{"compound": "ZnGeN2", "space_group": "P3m1", "method": "PET-MAD-S 1.6 (machine-learned potential)", "V/N [Å³ per atom]": 11.5, "observed": "ZnGeN2 (Pna21): volume 11.40 Å³/atom (diffraction)"}